formula & space group & case & theory & cell volume per atom [A^3/atom] & measured \\
\hline
Ge$_{0.5}$Sn$_{0.5}$S & Pnma, #62 & disordered solid solution & r²SCAN+rVV10 & 22.9 & - \\
BaZr$_{0.905}$Sn$_{0.095}$O$_{3}$ & Pm-3m, #221 & disordered solid solution & r2SCAN meta-GGA & 14.8 & - \\
CaSn0.125Zr0.875O3 & Pnma & random alloy & r2SCAN meta-GGA & 12.8 & - \\
HfSiSe$_{0.25}$S$_{0.75}$ & P4/nmm, #129 & disordered solid solution & r²SCAN+rVV10 & 16.9 & - \\
HgS$_{0.881}$Te$_{0.119}$ & P3$_{2}$21, #154 & disordered solid solution & r²SCAN+rVV10 & 24.8 & - \\
CuGa0.375B0.625Se2 & I-42d & random alloy & r2SCAN meta-GGA & 18.7 & - \\
monoclinic S$_{2}$SeTl$_{2}$Zr & P2$_{1}$/m, #11 & - & r²SCAN+rVV10 & 26.1 & - \\
monoclinic TaIrTe$_{4}$ (tantalum iridium telluride) & Cm, #8 & - & r²SCAN+rVV10 & 26.8 & - \\
LuAgAu$_{3}$ & I4/m, #87 & disordered solid solution & r2SCAN meta-GGA & 18.6 & - \\
Fe$_{0.733}$Ni$_{0.267}$B & Cmcm, #63 & disordered solid solution & r2SCAN meta-GGA & 8.0 & - \\
Hf0.9Zr0.1S3 & P21/m & random alloy & r²SCAN+rVV10 & 20.5 & - \\
ZnO$_{0.938}$Te$_{0.062}$ & P6$_{3}$mc, #186 & disordered solid solution & r2SCAN meta-GGA & 12.5 & - \\
tetragonal Cu$_{2}$Si$_{2}$Th & I4/mmm, #139 & - & r2SCAN meta-GGA & 16.5 & - \\
Ti$_{0.975}$Ce$_{0.025}$O$_{2}$ & Pbca, #61 & disordered solid solution & r2SCAN meta-GGA & 10.8 & - \\
hexagonal GdO$_{19}$Ta$_{7}$ & P-6c2, #188 & - & r2SCAN meta-GGA & 12.4 & - \\
monoclinic C$_{8}$H$_{8}$O$_{2}$ & P2$_{1}$/c, #14 & - & r²SCAN+rVV10 & 9.1 & - \\
trigonal Br$_{7}$Mo$_{3}$Se & P3m1, #156 & - & r²SCAN+U+rVV10 & 28.1 & - \\
CdSn$_{0.9}$Si$_{0.1}$As$_{2}$ & I-42d, #122 & disordered solid solution & r²SCAN+rVV10 & 27.5 & - \\
Y$_{0.65}$Sc$_{0.35}$VO$_{4}$ & I4$_{1}$/a, #88 & disordered solid solution & r2SCAN meta-GGA & 11.3 & - \\
rhombohedral C$_{2}$NbTa & R-3m, #166 & - & r2SCAN meta-GGA & 11.2 & - \\
hexagonal ZnS (zinc sulphide) & P6$_{3}$mc, #186 & - & r2SCAN meta-GGA & 19.6 & volume 19.78 Å³/atom (16-layer polytype, diffraction) \\
W0.875Cr0.125Te2 & P63/mmc & random alloy & r²SCAN+rVV10 & 25.8 & - \\
rhombohedral Bi$_{2}$PbPo$_{4}$ & R-3m, #166 & - & r²SCAN+rVV10 & 36.5 & - \\
corundum-type Mg4Ta2O9 & P-3c1 & - & r2SCAN meta-GGA & 10.8 & volume 10.82 Å³/atom (diffraction) \\